DFT results

compound, space group, system, functional, result, measured
tetragonal CsClF2, P4/mmm, -, r2SCAN+rVV10, formation energy -1.87 eV/atom, -
cubic SnS, P213, "gap: own, wavelength: 589, thickness: 500", r2SCAN with independent particles and r2SCAN's gap, electronic permittivity by independent particles 9.21, "SnS (Pnma): electronic permittivity 14 (single crystal, along c, 300 K, oscillator fit to polarised far-infrared reflectivity)"
monoclinic CuZnSn3P5, C2, -, HSE06, calculated least direct gap 0.89 eV; calculated band gap with spin-orbit coupling 0.89 eV, -
IrI4F2, I4/mmm, -, rev-vdW-DF2, formation energy -0.60 eV/atom, -
orthorhombic V2Pd, Fmmm, -, r²SCAN, calculated band gap 0.00 eV, -
orthorhombic Ca3As2, Pbcn, -, r²SCAN, magnetic moment 0.00 μB/atom, -
1T-SnSe2, P-3m1, -, r²SCAN, peak power factor with electrons at 600 K for 10 fs along the best axis 54.3 μW/(cm K²); peak power factor with holes at 600 K for 10 fs along the best axis 53.7 μW/(cm K²); conductivity mass with 10²⁰ electrons per cm³ at 600 K 0.40 mₑ; conductivity mass with 10²⁰ holes per cm³ at 600 K 1.19 mₑ; complexity factor with 10²⁰ electrons per cm³ at 600 K 5.9; complexity factor with 10²⁰ holes per cm³ at 600 K 4.4, -
RbCl3, Pnnm, -, r2SCAN+rVV10, change of the mean refractive index with pressure 66.72 10⁻³ per GPa; largest stress-optic coefficient 143.5 per TPa; largest acousto-optic figure of merit for longitudinal sound 178.44 10⁻¹⁵ s³/kg; largest Brillouin figure n⁷p²/ρv 1481.5 10⁻⁹ m² s/kg, -
rhombohedral (NO2)BrF6, R-3, -, PBE+D3, magnetic moment 0.00 μB/atom, -
tetragonal CsAgF3, I4/mcm, -, r²SCAN, magnetic moment 0.00 μB/atom, -
hexagonal Mg3Zn, P63/mmc, -, "r2SCAN, for the best-conducting or the mean polarisation", energy of the lowest plasmon for the best-conducting or the mean polarisation 11.55 eV, -
orthorhombic NaCuS, Cmcm, -, "an independent-particle absorption spectrum (r2SCAN+rVV10, shifted to HSE06's gap)", birefringence at 589 nm 0.352; refractive index at 589 nm 2.38; calculated height of the onset of absorption above the band gap 0.73 eV, -
anti-K2NiF4-type Ca4Sb2O, -, -, r²SCAN, volume 25.5 Å³/atom, volume 25.53 Å³/atom (diffraction)
tetragonal La5ScTl2, P4/mmm, -, r²SCAN, density 7.65 g/cm³; cohesive energy 3.75 eV/atom; states at Fermi level 1.235 per eV per atom, -
GaAl, P63/mmc, -, r²SCAN, magnetic moment 0.00 μB/atom, -
orthorhombic Mg3B4, Immm, -, r²SCAN, formation energy -0.06 eV/atom, -
cubic YAuPb, F-43m, -, PBE, "lowest plasma frequency of any direction 0.61 eV; highest plasma frequency of any direction 0.61 eV; root-mean-square Fermi velocity 2.39 10⁵ m/s; resistivity times mean free path 340.2 10⁻¹⁶ Ω m²; resistivity times mean free path, along the best axis 340.2 10⁻¹⁶ Ω m²; resistivity times mean free path, along the worst axis 340.2 10⁻¹⁶ Ω m²", -
K2TaO2(PO4), Pnma, -, r2SCAN+rVV10, density 4.27 g/cm³; energy above competing phases 33 meV/atom; cohesive energy 5.81 eV/atom, -
YSn2, Cmcm, -, isotropic Eliashberg theory in r2SCAN, superconducting temperature by isotropic Eliashberg theory 0.3 K, -
tetragonal ThRhPd2, P42/mmc, -, r²SCAN, volume 17.9 Å³/atom, -
monoclinic RbGeCl3, P21/m, -, r2SCAN+rVV10, magnetic moment 0.00 μB/atom, -
rhombohedral Sb4Te3, R-3m, -, rev-vdW-DF2, magnetic moment 0.00 μB/atom, -
monoclinic NaSnI3, Cm, -, r2SCAN+rVV10, formation energy -0.88 eV/atom, -
Cs2Po2O5, Amm2, -, HSE06, calculated least direct gap 2.14 eV; density 6.20 g/cm³; energy above competing phases 59 meV/atom, -